Experiment gives TaMn2 (P63/mmc) a formation enthalpy of -43.51 kJ/mol (C14 Laves, MgZn2-type, high-temperature direct synthesis calorimetry). With rVV10, we obtain for C14 TaMn₂ a formation energy of -0.27 eV per atom.
With MS2, we obtain for LuMnO3 (P63cm) a bulk modulus of 178 GPa.
Calculations on skutterudite iridium triarsenide with HSEsol yield a formation energy of -0.61 eV per atom.
With G0W0 from HSE06, we obtain for rhombohedral Sb2Te3 (R-3m) (on the r2SCAN+rVV10 structure) a calculated least direct gap of 0.50 eV.
In the lab, PbBr2 (Pnma) shows a band gap of 4.1 eV (8 K, two-photon excitation spectroscopy). With optB88-vdW, we obtain for cotunnite-type plumbous bromide a calculated least direct gap of 3.14 eV.
Measurements on Ti4Ni2O (Fd-3m) find a volume of 12.98 Å³/atom (diffraction). Calculations on eta-Ti₄Ni₂O with r²SCAN+rVV10 yield a volume of 12.7 Å³ per atom.
Calculations on A15 Mo₃Al with LAK yield a formation energy of -0.26 eV per atom.
When CsCuS6 (P-1) is measured, the volume is 25.24 Å³/atom (diffraction). With BEEF-vdW, we obtain for CsCuS₆ (#2) a volume of 28.8 Å³ per atom.
When CaSe (Fm-3m) is measured, the smallest direct gap is 4.9 eV (NaCl structure, 2 K, at X). Calculations on NaCl-type calcium monoselenide (on the r2SCAN+rVV10 structure) with G0W0 from r²SCAN yield a calculated least direct gap of 5.10 eV.
Experimentally, Rh2S3 (Pbcn) has a volume of 15.54 Å³/atom (diffraction). Calculations on bowieite (dirhodium trisulfide) with r²SCAN-L yield a volume of 16.0 Å³ per atom.
Calculations on hexaboron monoxide (B₆O) (#166) with MS2 yield an elastic constant C33 of 494 GPa, an elastic constant C44 of 191 GPa and an elastic constant C66 of 249 GPa.
As measured, CeN (Fm-3m) has a formation enthalpy of -326 kJ/mol (rock salt). With B3LYP, we obtain for B1 cerium(III) nitride a formation energy of -1.57 eV per atom.
With PBE+D3, we obtain for scheelite-type barium tungsten oxide an elastic constant C33 of 81.5 GPa, an elastic constant C44 of 27.3 GPa and an elastic constant C66 of 33.9 GPa.
With r²SCAN0, we obtain for P2Se5 (P21/c) (on the r2SCAN+rVV10 structure) a calculated band gap of 2.82 eV.
Calculations on dimorphite (tetraarsenic trisulfide) (#62) with OFR2 yield an elastic constant C33 of 22.2 GPa, an elastic constant C44 of 7.6 GPa and an elastic constant C66 of 7.1 GPa.
In experiments on EuCdGeSe4 (Ama2), the band gap is 2.25 eV. Calculations on EuCdGeSe4 (Ama2) with PBE0 yield a calculated band gap of 2.59 eV.